First-principles data

- La4CrGa12 [Im-3m]: r2SCAN meta-GGA cell volume per atom 21.1 A^3/atom
- rhombohedral C₂₁H₂₁ClO₃Sn [R3, no. 146]: r2SCAN+rVV10 cell volume per atom 10.1 A^3/atom [expt.: volume 10.69 Å³/atom (293 K, diffraction)]
- orthorhombic LaCrAl₄ [Pmma, no. 51]: r2SCAN meta-GGA cell volume per atom 19.4 A^3/atom
- hexagonal BaZn₅ [P6/mmm, no. 191]: r2SCAN meta-GGA cell volume per atom 19.7 A^3/atom
- tetragonal V₂CrMn₅B₂ [P4/mbm, no. 127]: r2SCAN meta-GGA cell volume per atom 11.0 A^3/atom
- triclinic C₁₆H₁₈Cl₂N₄ [P1̄, no. 2]: r2SCAN+rVV10 cell volume per atom 9.5 A^3/atom [expt.: volume 9.95 Å³/atom (110 K, diffraction)]
- Ba3Ag2PuO9 [P-3m1]: r2SCAN meta-GGA cell volume per atom 15.2 A^3/atom
- rhombohedral TeSe₂ [R3̄m, no. 166]: r2SCAN+rVV10 cell volume per atom 30.6 A^3/atom